Al$_2$As$_4$Ca$_3$ [C2/c], (101) facet | r2SCAN+rVV10 | VBM depth below vacuum 4.27 eV
AgLaTe$_2$ [P2/m], (100) facet | r2SCAN+rVV10 | VBM depth below vacuum 5.44 eV
gallium(III) sulfide (Ga$_2$S$_3$) [P$\bar{3}$m1], (0001) facet | r2SCAN+rVV10 | VBM depth below vacuum 6.86 eV
RbCuO [I4/mmm], (110) surface | r2SCAN+rVV10 | VBM depth below vacuum 2.51 eV
BGd$_3$O$_9$W [P6$_3$], (11$\bar{2}$0) facet | DFT-r2SCAN | VBM depth below vacuum 5.44 eV
Ba$_2$HfS$_4$ [I4/mmm], (001) facet | r2SCAN+rVV10 | VBM depth below vacuum 4.71 eV
AgP$_{15}$ [P$\bar{1}$], (1$\bar{1}$1) facet | r2SCAN+rVV10 | VBM depth below vacuum 5.30 eV
Li2TeS3 [P21/c], (100) surface | r2SCAN+rVV10 | VBM depth below vacuum 5.64 eV
Mo$_2$O$_{36}$Sc$_{18}$Te [P$\bar{3}$], (0001) facet | DFT-r2SCAN | VBM depth below vacuum 6.94 eV
RbTe$_3$YZn [Cmcm], (010) facet | DFT-r2SCAN | VBM depth below vacuum 3.20 eV
As$_2$Ge$_3$Te$_6$ [R$\bar{3}$m], (0001) facet | DFT-r2SCAN | VBM depth below vacuum 4.60 eV
Hf$_2$N$_4$Zr [Pnma], (001) facet | DFT-r2SCAN | VBM depth below vacuum 5.25 eV
cesium hexafluorobismuthate (CsBiF$_6$) [R$\bar{3}$], (11$\bar{2}$0) facet | DFT-r2SCAN | VBM depth below vacuum 10.03 eV
Ag2CdS2 [P21/c], (010) surface | r2SCAN+rVV10 | VBM depth below vacuum 6.02 eV
AuO$_2$Sr [C2/m], (021) facet | DFT-r2SCAN | VBM depth below vacuum 5.32 eV
InNbO$_3$ [R$\bar{3}$], (0001) facet | DFT-r2SCAN | VBM depth below vacuum 4.65 eV
KSe$_2$Tl$_3$ [C2/m], (201) facet | DFT-r2SCAN | VBM depth below vacuum 3.53 eV
Bi$_3$Cu$_4$InO$_{32}$W$_8$ [P$\bar{1}$], ($\bar{2}$11) facet | DFT-r2SCAN | VBM depth below vacuum 5.41 eV
lanthanum stannate (La$_2$Sn$_2$O$_7$) [P2$_1$/m], (011) facet | r2SCAN+rVV10 | VBM depth below vacuum 6.05 eV
thallium tetracyanoborate (TlBC$_4$N$_4$) [I4$_1$/a], (101) facet | DFT-r2SCAN | VBM depth below vacuum 7.93 eV
Mg2NbN3 [C2/c], (20-1) surface | DFT-r2SCAN | VBM depth below vacuum 5.03 eV
AgGaMgSe$_3$ [Cm], (010) facet | r2SCAN+rVV10 | VBM depth below vacuum 5.86 eV
trirutile LiO$_6$TaW, (001) facet | r2SCAN+rVV10 | VBM depth below vacuum 6.85 eV
MnGe2Se4 [C2/m], (100) surface | r2SCAN+rVV10 | VBM depth below vacuum 5.02 eV
aluminum selenide (Al$_2$Se$_3$) [R$\bar{3}$m], (0001) facet | r2SCAN+D4 | VBM depth below vacuum 6.52 eV
Cr$_2$O$_5$P [C2/c], (10$\bar{1}$) facet | r2SCAN+U+rVV10 | VBM depth below vacuum 5.01 eV
K2UF6 [P-62m], (10-10) surface | r2SCAN+rVV10 | VBM depth below vacuum 3.86 eV
ordered Ga$_{0.5}$Al$_{0.5}$Sb [R3m], (11$\bar{2}$0) facet | DFT-r2SCAN | VBM depth below vacuum 4.88 eV
Ba$_6$Ga$_2$O$_{10}$ [I4/m], (101) facet | DFT-r2SCAN | VBM depth below vacuum 4.20 eV
strontium titanate (SrTiO$_3$) [R$\bar{3}$], (11$\bar{2}$0) facet | DFT-r2SCAN | VBM depth below vacuum 6.06 eV; vs experiment: SrTiO3 (cubic perovskite, Pm-3m): ionisation energy = 7.5 eV ((001) face, photoelectron spectroscopy)
(001) stannite Cu2HgSnTe4 surface | DFT-r2SCAN | VBM depth below vacuum 4.80 eV
Cd$_2$HgS$_3$ [Cc], (010) facet | DFT-r2SCAN | VBM depth below vacuum 6.15 eV